Calculated properties

Calculations on K2Na2Ca2Hg2BiSbAs2 in Pmn2_1 with HSE06 with spin-orbit coupling yield an excess of the least direct gap over the band gap with spin-orbit coupling in HSE06 of 0.00 eV.
With an independent-particle absorption spectrum (r2SCAN, shifted to HSE06's gap), we obtain for LaAcTc2O10 in P-4m2 a calculated height of the onset of absorption above the band gap of 0.16 eV, a birefringence at 589 nm of 0.190 and a refractive index at 589 nm of 2.22.
Calculations on Mg2HfB6 in P6/mmm with DFT-r2SCAN yield a density of 5.53 g/cm³, an energy above competing phases of 22 meV/atom, a cohesive energy of 5.67 eV/atom and a states at Fermi level of 0.19 per eV per atom.
When MgS (Fm-3m) is measured, the density is 2.66 g/cm³ (calculated from X-ray cell) and the cohesive energy is 739 kJ/mol, or 3.83 eV per atom (heats of formation). With DFT-r2SCAN, we obtain for magnesium sulfide (MgS) in P4_2/mnm a density of 1.99 g/cm³, an energy above competing phases of 49 meV/atom and a cohesive energy of 3.95 eV/atom.
With r2SCAN+rVV10, we obtain for the (310) surface of CF4 in I-43m an ionization potential of 10.83 eV.
Calculations on GdWN3 in Pna2_1 with HSE06, on the structure from r2SCAN, of the electrons alone, at long wavelengths yield a refractive index of 3.195 and a birefringence of 0.244.
With fully quasi-harmonic phonons in HSE06 (with r2SCAN's k-mesh correction), we obtain for La3GaO6 in Cmc2_1 a mean linear thermal expansion at 300 K in the full quasi-harmonic approximation by HSE06 of 10.6 10⁻⁶/K.
With r2SCAN's bands fitted to HSE06's (with spin-orbit coupling), we obtain for Ba3BiN in R-3m (temperature: 600, bands: hse06, carriers: holes, doping: 19) a band gap of the bands used, in HSE06 with spin-orbit coupling of 0.94 eV.
With PBEsol, for the best-conducting or the mean polarisation, we obtain for Mg2RhAg in Fm-3m (wavelength: 633, thickness: 10) (remark: above a zero of ε1 at 5.17 eV that is too damped to count) an energy of the lowest plasmon for the best-conducting or the mean polarisation of 10.51 eV.
As measured, Bi2MnTe4 (R-3m) has a volume of 31.69 Å³/atom (diffraction). Calculations on Bi2MnTe4 in R-3m with r2SCAN+rVV10 yield a volume of 31.9 Å³/atom.
Calculations on Al6WO12(112) surface in P1 with DFT-r2SCAN (remark: may be polar) yield a surface energy of 2.03 J/m2.
With an independent-particle absorption spectrum (r2SCAN, shifted to HSE06's gap), we obtain for YWB4 in Pbam (gap: HSE06, wavelength: 285, thickness: 500) a calculated height of the onset of absorption above the band gap of 0.17 eV, a refractive index at 285 nm of 2.73 and a birefringence at 285 nm of 0.159.
Experiment gives YF3 (Pnma) a formation enthalpy of -1718 kJ/mol (at 298 K). Calculations on orthorhombic yttrium fluoride in Pnma with DFT-r2SCAN yield a formation energy of -4.49 eV/atom.
With r2SCAN+rVV10, we obtain for Ag2Zr(PO4)2 in P-3 a volume of 14.0 Å³/atom.
Calculations on InPF6 in R-3 (gap: G0W0) with G0W0 from r2SCAN yield a calculated least direct gap by G0W0, before the exciton of 8.56 eV.
With DFT-HSE06, we obtain for MgZnS2 in Pna2_1 a calculated least direct gap of 3.96 eV, a density of 2.99 g/cm³ and an energy above competing phases of 14 meV/atom.
With DFT-r2SCAN, we obtain for SrCa4Ir in C2/c a volume of 39.3 Å³/atom.
With DFT-r2SCAN, we obtain for AlTi3Si3O12N in R3 a static dielectric constant of 14.5.
With r2SCAN+rVV10, we obtain for RuIn2 in Fddd a magnetic moment of 0.00 μB/atom.
With full matrix elements in PBEsol, on HSE06's bands, we obtain for Mg3HgTe4 in I-42m (carriers: electrons) an electron mobility from full matrix elements of 400 cm²/(V s).
With r2SCANh, we obtain for RbHg2GaO4 in P4_2/n an electronic permittivity of 2.93, a lowest optical vibration at Γ of -21 cm⁻¹ and a highest vibration at Γ, with the longitudinal shift of 835 cm⁻¹.
Calculations on the (10-17) surface of BaCaPCl in R3m with DFT-r2SCAN yield a surface energy of 0.41 J/m2.
Calculations on Rb2HfGe3O9 in P6_3/m with r2SCANh yield a calculated band gap of 5.36 eV.
Calculations on TiNbAlB6 in P-6m2 with DFT-r2SCAN yield a magnetic moment of 0.00 μB/atom.
With phonons at Γ and the response to a field (r2SCAN), we obtain for tetragonal scheelite bismuth vanadate (temperature: 900, bands: hse06, carriers: electrons, doping: 19) a static permittivity, as AMSET was given it of 74.7 and a polar phonon's effective energy of 46 meV.
With DFT-r2SCAN, we obtain for Mg3Cd5SbN in P4mm a volume of 19.1 Å³/atom.
With Boltzmann equation in PET-MAD, on a structure that the potential relaxed and DFT didn't, we obtain for Al2GeO5 in Pnma (temperature: 300) a mean lattice thermal conductivity at 300 K by the Boltzmann equation in a learned potential of 10.60 W/(m K), a mean lattice thermal conductivity with one isotope of each element at 300 K by the Boltzmann equation in a learned potential of 10.70 W/(m K), a mean width of the phonons, as a share of their frequency, at 300 K by the Boltzmann equation in a learned potential of 1.40 %, a share of the lattice thermal conductivity that is tunnelling between modes at 300 K by the Boltzmann equation in a learned potential of 5.63 %, a share of the heat-carrying phonons' scattering that is by four-phonon collisions at 300 K by the Boltzmann equation in a learned potential of 12.7 % and a free path beyond which half of the heat is carried at 300 K by the Boltzmann equation in a learned potential of 48.4 nm.
With DFT-PBEsol, we obtain for CsGaSi7Te12 in P1 a bulk modulus of 6 GPa.
Calculations on cubic HfO2 in Fm-3m with G0W0 from r2SCAN (with r2SCAN's spin-orbit coupling added) yield a calculated least direct gap by G0W0 with spin-orbit coupling of 5.82 eV and a calculated excess of the least direct gap over the band gap by G0W0 with spin-orbit coupling of 0.00 eV.
Calculations on ZnIn3As3Te in R3m with r2SCAN+rVV10 yield a formation energy of -0.37 eV/atom.
With r2SCAN+rVV10, we obtain for a (101)-oriented surface of (NO)(B2F7) in P2_1 a surface energy of 0.20 J/m2.
With DFT-r2SCAN, we obtain for CoNi2Pt in P4/mmm a largest atomic moment of 2.11 μB, a magnetisation of 0.98 T, a size of the spin polarisation at Fermi level of 65 % and a lead of parallel spins over the best other order of 80 meV per magnetic atom.